At the PET-OMat-S (machine-learned potential) level, ordered InP0.25Sb0.75 [Amm2] shows a modulus of rigidity (Hill average) of 18.92 GPa and a modulus of elasticity (Hill average) of 49.17 GPa.

According to MACE-MPA-0 (machine-learned potential), InScAl2O6 [I-42m] has an E_f of -2.7 eV per atom.

At the DFT-LDA level, NbWSSe3 [P3m1] (remark: doubtful: it includes the strain energy of another functional's geometry) shows an E_f of -0.8 eV per atom.

According to vdW-DF-cx, ordered Cd0.5Zn0.5Se [P3m1] has a volume per atom of 26 Å³ per atom.

At the GFN1-xTB (tight binding) level, zinc-blende GaP [F-43m] shows a volume per atom of 23 Å³ per atom. In experiments on it, the volume is 20.24 Å³/atom (diffraction).

At the GGA-PBE level, zinc-blende AlSb shows a calculated energy gap of 1.2 eV. Experiment gives it a band gap of 1.65 eV (zincblende).

At the HSEsol level, V2CdO6 [Fm-3m] (P = 5 GPa) shows a calculated energy gap of 0.9 eV.

At the GGA-PBEsol level, In2CuLiTe4 [I-4] (+3% (001) biaxial strain) shows a m_h* (harmonic average over directions) of 0.184 m0, an E(ε) − E(0) of 7.065 meV/atom and a mean in-plane normal stress in the tension-positive convention of 1.186 GPa.

According to GGA-PBEsol, Sn2Ru [I4/mcm] (P = 10 GPa) has a volume per atom of 18 Å³ per atom. Experimentally, Sn2Ru (I4/mcm) at ambient pressure has a volume of 19.37 Å³/atom (diffraction).

At the GW (G0W0 from PBE) level, MgSn2GeO4 [Cm] shows a calculated direct band gap of 2.994 eV.

At the GGA-PBE level, SiC [P3m1] (+1.5% (10-10) biaxial strain) shows an electron effective mass of 0.36 m0. Measurements on unstrained SiC (phase not stated) find an electron mass of 0.6 m_e (mean value).

At the MACE-MPA-0 (machine-learned potential) level, Hf2BiNaO6 [P4mm] shows a volume per atom of 14 Å³ per atom.

According to HSE06@PBE, In4TeSeS2 [P3m1] has a calculated energy gap of 0.8 eV.

At the GGA-PBE level, ordered CdGe0.5Si0.5O3 [R3] (remark: doubtful: it includes the strain energy of another functional's geometry) shows an E_f of -1.6 eV per atom.

At the EAM (force field) level, Al5AuW2 [P4/mmm] (+0.5% (001) biaxial strain) shows a volume per atom of 17 Å³ per atom.

At the GGA-PBEsol level, Ni2IrCoSi4 [Pm] shows a DOS near E_F (about ±0.2 eV) of 0.350 states/eV per atom.